Compound & Space group & Case & Theory & Computed band gap [eV] & measured \\
\hline
Mg3Cu2In & #123 & - & HSE12 & 0.0 & - \\
MoPd4 & #87 & +3% biaxial strain in the (001) plane, other dimensions held & r²SCAN & 0.0 & - \\
Mo2AuC & P63/mmc & - & r²SCAN & 0.0 & - \\
CuBS2 & #122 & +1.5% biaxial strain in the (100) plane & HISS & 3.4 & CuBS2 (I-42d): optical gap 3.61 eV (at an unstated temperature, by diffuse reflectance, on a powder) \\